{"formula": "Sb8Te3S9", "sg": "Pm", "xc": "r²SCAN+D3(BJ)", "V/N [Å^3/atom]": 26.9}
{"formula": "YTeBr", "sg": "Pmmn", "case": "ε_biax = +1% in the (001) plane", "xc": "PET-MAD-S 1.6+D3(BJ) (machine-learned potential)", "V/N [Å^3/atom]": 35.1}
{"formula": "Ni2In3", "sg": "P-3m1", "xc": "vdW-DF2", "V/N [Å^3/atom]": 20.3, "experiment": "volume = 17.65 Å³/atom (diffraction)"}
{"formula": "AlGa3Sb3P", "sg": "R3m", "xc": "PBEsol", "V/N [Å^3/atom]": 26.4}
{"formula": "HfInSe2", "sg": "R-3m", "xc": "SevenNet-l3i5 (machine-learned potential)", "V/N [Å^3/atom]": 27.4}
{"formula": "Cd4Zn3S5Te2", "sg": "R3m", "case": "-0.5% biaxial strain in the (0001) plane", "xc": "HSE06", "V/N [Å^3/atom]": 25.4}
{"formula": "Au4CuIn", "sg": "C2/m", "xc": "PET-OMat-S (machine-learned potential)", "V/N [Å^3/atom]": 17.7}
{"formula": "orthorhombic barium germanate", "xc": "PBEsol", "V/N [Å^3/atom]": 16.7}
{"formula": "strontium aluminate", "sg": "C2", "case": "ε_biax = +1.5% in the (010) plane", "xc": "r2SCAN", "V/N [Å^3/atom]": 14.0, "experiment": "unstrained SrAl2O4 (P21): volume = 13.71 Å³/atom (diffraction)"}
{"formula": "CaGaAlSe2S2", "sg": "P2_1", "case": "ε_biax = -0.8% in the (010) plane", "xc": "r²SCAN+D3(BJ)-ATM", "V/N [Å^3/atom]": 23.9}
{"formula": "HfZr3Zn2", "sg": "P4mm", "xc": "PBEsol", "V/N [Å^3/atom]": 19.5}
{"formula": "In3Ga2P4As", "sg": "Imm2", "case": "ε_biax = -0.5% in the (001) plane", "xc": "PBEsol", "V/N [Å^3/atom]": 23.6}